{"compound": "Hf3W2", "space_group": "R-3m, rhombohedral", "method": "r2SCAN", "enthalpy of formation [eV per atom]": 0.1}
{"compound": "Sr2CaAu", "space_group": "Amm2, orthorhombic", "method": "HSEsol", "calculated band-gap energy [eV]": 0.0}
{"compound": "L21 MnCo2Sn", "method": "LDA", "enthalpy of formation [eV per atom]": -0.1, "measured": "formation enthalpy -62.5 kJ/mol, or -0.162 eV per atom (give or take 0.029, at 298 K, by direct synthesis calorimetry)"}
{"compound": "Cd4SO3", "space_group": "P-43m, cubic", "method": "r2SCAN", "mean atomic volume [Å3/atom]": 18}
{"compound": "ZrTi2PtO", "space_group": "I4/mcm, tetragonal", "method": "PBEsol", "min. optical phonon freq. at Γ (imag. as negative) [cm-1]": 80.08, "ab-plane electron-phonon resistivity at 300 K [micro-ohm cm]": 66.95, "ρ_ph(300 K) along c [micro-ohm cm]": 55.10, "λ_ep": 0.533, "electronic mean free path ℓ at 300 K [nm]": 2.721}
{"compound": "LiTlC", "space_group": "F-43m, cubic", "method": "PBEsol", "B_0 [GPa]": 82}
{"compound": "NbP2", "space_group": "C2/m", "system": "+3.6% uniaxial strain along [010], other dimensions held", "method": "MS0", "strain energy [meV atom⁻¹]": 16.15, "uniaxial tensile stress (negative in compression) [GPa]": 9.000}
{"compound": "LaHfAu2Ga2", "space_group": "P-6m2, hexagonal", "method": "LDA+SOC", "remark": "doubtful: it includes the strain energy of another functional's geometry", "enthalpy of formation [eV per atom]": -0.7}
{"compound": "Zr4P2Se3S", "space_group": "Pm, monoclinic", "system": "-1.5% uniaxial deformation along [100]", "method": "LDA", "remark": "doubtful", "electronic density of states near the Fermi level (within about 0.2 eV) [states/eV per atom]": 0.366}
{"compound": "Pt4S3O", "space_group": "I-42m", "method": "r2SCAN", "hole conductivity effective mass (directional harmonic mean) [mₑ]": 0.389, "Hill shear modulus [GPa]": 37.01, "modulus of elasticity (Hill average) [GPa]": 102.8, "maximum zone-centre phonon frequency ω_max of the modelled cell [cm-1]": 510.8, "enthalpy of mixing ΔH_mix from the P42/mmc end members PtS and PtO [meV atom⁻¹]": 16.55, "isotropic Poisson ratio (VRH)": 0.388}
{"compound": "Hg3Zn5S7Se", "space_group": "P3m1, trigonal", "method": "DD-r²SCANH", "calculated band-gap energy [eV]": 1.6}
{"compound": "CaGaH5", "space_group": "P21, monoclinic", "method": "r2SCAN", "mean atomic volume [Å3/atom]": 11}
{"compound": "La3SeS2", "space_group": "P-3m1", "method": "PBEsol", "electronic density of states near the Fermi level (within about 0.2 eV) [states/eV per atom]": 0.586, "Hill shear modulus [GPa]": 40.64, "modulus of elasticity (Hill average) [GPa]": 105.2, "c11 [GPa]": 137.6, "c12 [GPa]": 47.08, "c13 [GPa]": 70.65}
{"compound": "W4S6TeSe", "space_group": "Cm", "method": "optPBE-vdW", "enthalpy of formation [eV per atom]": -0.8}
{"compound": "Li2MgZnN2", "space_group": "R3m, rhombohedral", "method": "PET-OMat-S (machine-learned potential)", "enthalpy of formation [eV per atom]": -0.5}
{"compound": "Sc2Cl2IBr3", "space_group": "P1, triclinic", "method": "r²SCAN+D3(BJ)", "remark": "doubtful", "conduction-band effective mass [mₑ]": 1.68}
{"compound": "zinc blende AlN", "system": "under biaxial strain of +3% in the (001) plane", "method": "r2SCAN", "strain energy [meV atom⁻¹]": 15.74, "average in-plane stress (σ_xx + σ_yy)/2 (tensile > 0) [GPa]": 7.907}
{"compound": "V2Pd", "space_group": "Fmmm, orthorhombic", "method": "HSE06", "electronic density of states near the Fermi level (within about 0.2 eV) [states/eV per atom]": 0.739, "average band velocity magnitude at E_F [10⁵ m/s]": 4.453}
{"compound": "HfNbCu", "space_group": "P4/nmm", "method": "HSE06", "remark": "without LO-TO splitting", "highest phonon wavenumber at q = 0 (without LO–TO splitting) [cm-1]": 240}
{"compound": "massicot (PbO)", "method": "LDA", "enthalpy of formation [eV per atom]": -1.3, "measured": "formation enthalpy -217.3 kJ/mol (massicot, 298 K)"}
{"compound": "YNbSi", "space_group": "P4/nmm, tetragonal", "method": "HSE06", "enthalpy of formation [eV per atom]": -0.7}
{"compound": "HfZr2C3", "space_group": "P3m1, trigonal", "system": "under biaxial strain of +0.8% in the (0001) plane", "method": "PBEsol", "remark": "without LO-TO splitting", "highest phonon wavenumber at q = 0 (without LO–TO splitting) [cm-1]": 656}
{"compound": "In2GeBi2", "space_group": "C2/m, monoclinic", "method": "PBEsol", "D_calc [g cm⁻³]": 8.967, "average nearest-neighbor distance [angstrom]": 3.029, "a-axis length [angstrom]": 9.274, "b-axis lattice constant [angstrom]": 5.417, "lattice constant c [angstrom]": 11.21, "lattice angle β of the conventional cell [degrees]": 108.7}
{"compound": "Ba2CuPtGe6", "space_group": "Amm2", "method": "OFR2", "enthalpy of formation [eV per atom]": -0.5}